Simulation summary

Crystal; Space group; Case; Functional; Remark; Formation energy from the elements [eV/atom]; experiment
LaLuAl₂O₆; I4̄2m; -; RPBE+D3; doubtful: it includes the strain energy of another functional's geometry; -3.12; -
Li₂AgIn₂; R3m; -; PET-MAD-S 1.6 (machine-learned potential); -; -0.28; -
BiTeI; P3m1; -; PBE+D4; -; -0.51; formation enthalpy -82.58 kJ/mol (298 K, EMF data of Aliev and Babanly 2008)
ScCu₃; I4/mmm; -; DFT-PBEsol; doubtful: it includes the strain energy of another functional's geometry; -0.15; -
GaPO₄; I4̄; -; DFT-PBEsol; -; -2.21; GaPO4 (trigonal, P3121): formation enthalpy -1413 kJ/mol
KLiTa₂O₆; R3; -; SevenNet-0 (machine-learned potential); -; -2.67; -
NbWS₄; Pm; nanosheet, 1L; PW91; doubtful: it includes the strain energy of another functional's geometry; -0.96; -
TaN; P6₃/mmc; -; DFT-PBEsol; -; -1.27; TaN (phase not stated): formation enthalpy -252 kJ/mol (298 K)